First-principles data

At the WC level, the titanium zirconium tin sulfide TiZrSn2S8 (C2/m, No. 12) (remark: doubtful: the gap is so narrow that the bands may be crossed or inverted) shows a computed VBM–CBM gap of 0.07 eV.
At the r2SCAN meta-GGA level, a freestanding sheet of hafnium sulfide HfS3 (P2_1/m, No. 11) (2-layer stack) shows a computed VBM–CBM gap of 1.40 eV. When bulk HfS3 (monoclinic P2_1/m, P21/m) is measured, the band gap is 2.45 eV (single crystal, UV-VIS absorption).
According to DFT-LDA, Mo2SeTe3 (P21/m) has a computed VBM–CBM gap of 0.63 eV.
According to WC, a slab cut parallel to the (100) plane of Nb-Mo compound Nb2Mo3 (film thickness ~13 Å, {211}-oriented with respect to the parent cubic axes) has a computed VBM–CBM gap of 0.00 eV.
At the rSCAN level, Pb5S4Se (C2/m, No. 12) shows a computed VBM–CBM gap of 0.72 eV.
According to HSEsol, a freestanding sheet of SnSb2Te4 (R-3m, No. 166) (1 ML) has a computed VBM–CBM gap of 0.81 eV.
At the DFT-LDA level, a freestanding sheet of hafnium zirconium sulfide HfZrS4 (C2/m, No. 12) (2-layer stack) shows a computed VBM–CBM gap of 0.83 eV.
According to r²SCAN+SOC, the (101) surface of Rh-Pt compound RhPt (P4/mmm, No. 123) (11.3 Å thick layer) has a computed VBM–CBM gap of 0.00 eV.
At the HSE06@PBE level, GeSi7 (Cmm2, No. 35) shows a computed VBM–CBM gap of 0.70 eV.
At the rSCAN level, a freestanding sheet of 2H-TaS2 (P6_3/mmc, No. 194) (5-layer stack) shows a computed VBM–CBM gap of 0.00 eV.
According to DFT (PBE), the (10-10) ε-TaN surface (P-62m, No. 189) (10.6 Å thick layer) has a computed VBM–CBM gap of 0.00 eV. As measured, bulk TaN (ε, hexagonal, P-62m) has a band gap of 0 eV (a metal, no gap).
According to HSE06@PBE, the (100) surface of strontium chloride SrCl2 (Pnnm, No. 58) (9.9 Å thick layer) has a computed VBM–CBM gap of 6.35 eV. Experiment gives bulk SrCl2 (Fm-3m) a band gap of 7.5 eV (Cl K and L2).
According to HSE06@PBE, a slab cut parallel to the (100) plane of gallium aluminum oxide GaAlO3 (thickness t ≈ 12 Å (ordered-cell indices)) has a computed VBM–CBM gap of 4.98 eV.
According to PBEsol+D3(BJ), the (001) beta-NaBH4 surface (P4_2/nmc, No. 137) (8.7 Å thick layer) has a computed VBM–CBM gap of 5.77 eV.
At the r²SCAN0 level, the barium zirconium titanium oxide Ba2ZrTiO6 (Fm-3m, No. 225) shows a computed VBM–CBM gap of 4.88 eV. In the lab, Ba2ZrTiO6 (alloy, Pm-3m) shows a band gap of 3.3 eV (diffuse reflectance).
At the HSE06@PBE level, In4GaP4As (Cm) shows a computed VBM–CBM gap of 1.20 eV.
At the HSE06@PBE level, the (110) zinc-blende ZnS surface (F-43m, No. 216) (5.7 Å thick layer) shows a computed VBM–CBM gap of 3.56 eV. As measured, bulk ZnS (cubic, F-43m) has a band gap of 3.8 eV (single crystal).
At the RPBE level, a freestanding sheet of GeSb2Se2Te2 (Cm, No. 8) (2-layer stack) shows a computed VBM–CBM gap of 0.00 eV.
According to HSE06 hybrid DFT, quartz-type GeO2 has a computed VBM–CBM gap of 4.90 eV. Experimentally, GeO2 (P3221) has a band gap of 6.6 eV (hexagonal, quartz type).
At the HSEsol level, SrCd2As2 (P-3m1) shows a computed VBM–CBM gap of 0.93 eV.
According to HSE06+D3(BJ), a freestanding sheet of rhombohedral BiI3 (R-3, No. 148) (1 ML) (remark: doubtful: the k-points may have missed a band edge, or a crossing of bands) has a computed VBM–CBM gap of 3.31 eV. Experimentally, BiI3 (6-layer polytype, R-3) has a band gap of 2.8 eV (film, 1 layer, scanning tunnelling spectroscopy).
According to DFT (PBEsol), the yttrium gallium aluminum nitride YGaAlN3 (P2_1, No. 4) has a computed VBM–CBM gap of 2.33 eV.
At the PBE+D3 level, CdI2-type SnSe2 shows a computed VBM–CBM gap of 0.32 eV. Experiment gives it a band gap of 1.23 eV (piezoreflectance and absorption).
According to DFT-LDA, a slab cut parallel to the (001) plane of tantalum carbide TaC (roughly 9 angstroms thick) has a computed VBM–CBM gap of 0.00 eV.
At the DFT (PBEsol) level, MgZnSi2N4 (Pc, No. 7) shows a computed VBM–CBM gap of 3.49 eV.
At the DFT (PBEsol) level, the (0001) surface of Ta-Nb-Ru compound TaNb2Ru9 (P-3m1, No. 164) (20.0 Å thick layer) shows a computed VBM–CBM gap of 0.00 eV.
According to DFT (PBEsol), GaSbP6 (R3m, No. 160) has a computed VBM–CBM gap of 0.00 eV.
At the TPSS level, orthorhombic SrZrO3 (Pnma, No. 62) shows a computed VBM–CBM gap of 3.86 eV.
At the HSE06@PBE level, the (11-20) surface of cadmium zinc sulfide CdZnS2 (P3m1, No. 156) (3.9 Å thick layer) shows a computed VBM–CBM gap of 3.74 eV.
At the PBE+D3(BJ) level, the (11-20) surface of alpha-Mg3Bi2 (P-3m1) (9.4 Å film) (remark: doubtful: the gap is so narrow that the bands may be crossed or inverted) shows a computed VBM–CBM gap of 0.12 eV. Experimentally, Mg3Bi2 (amorphous) has an optical gap of 0.26 eV (film, 85 K, as deposited, unannealed, optical absorption).
At the DFT (PBEsol) level, the magnesium oxide MgO shows a computed VBM–CBM gap of 4.65 eV. Experimentally, it has a band gap of 7.8 eV (rock-salt, approximate).
At the DFT-LDA level, omega-phase Ti shows a computed VBM–CBM gap of 0.00 eV. In the lab, Ti (P63/mmc) shows a band gap of 0 eV (a metal, no gap).